Task: estimate the PBEsol result for Nb4Mn6CoSi (No. 164).
Answer: bulk modulus B 261 GPa

Q: What does r²SCAN+U give for RhMo3O12 (No. 1)?
A: The bulk modulus B is 36 GPa.

Task: estimate the r²SCAN+rVV10 result for Be4As2S (I-4m2).
Answer: bulk modulus B 90 GPa

Task: estimate the r²SCAN+U result for FeF3 (No. 136).
Answer: bulk modulus B 49 GPa
As measured, FeF3 (R-3c) has a bulk modulus of 12 GPa (powder, high-pressure energy-dispersive X-ray diffraction).

Q: What does r²SCAN+U give for Cd2VSbO6 (No. 14)?
A: The bulk modulus B is 188 GPa.

Task: estimate the r²SCAN result for LaMn4Sb12 (No. 204).
Answer: bulk modulus B 47 GPa

Task: estimate the PBEsol result for Ru3Rh (No. 194).
Answer: bulk modulus B 330 GPa

Task: estimate the r²SCAN+rVV10 result for NbV2Se2 (No. 147).
Answer: bulk modulus B 64 GPa

Q: What does r²SCAN give for Zn2GaMoO5 (P3m1)?
A: The bulk modulus B is 176 GPa.

Task: estimate the r²SCAN+U result for CuMnTeO6 (No. 33).
Answer: bulk modulus B 186 GPa

Task: estimate the r²SCAN result for Ta5B2As (No. 140).
Answer: bulk modulus B 255 GPa

Q: What does r²SCAN give for ScTa3V2Fe12 (I-4m2)?
A: The bulk modulus B is 175 GPa.

Q: What does r²SCAN give for C14 NbMn2?
A: The bulk modulus B is 112 GPa.

Task: estimate the r²SCAN result for CaHf(BO3)2 (No. 148).
Answer: bulk modulus B 125 GPa

Task: estimate the r²SCAN result for ScFeAl (No. 74).
Answer: bulk modulus B 100 GPa

Task: estimate the r²SCAN result for rock-salt CaSe.
Answer: bulk modulus B 52 GPa
Measurements on CaSe (Fm-3m) find a bulk modulus of 51 GPa (equation of state).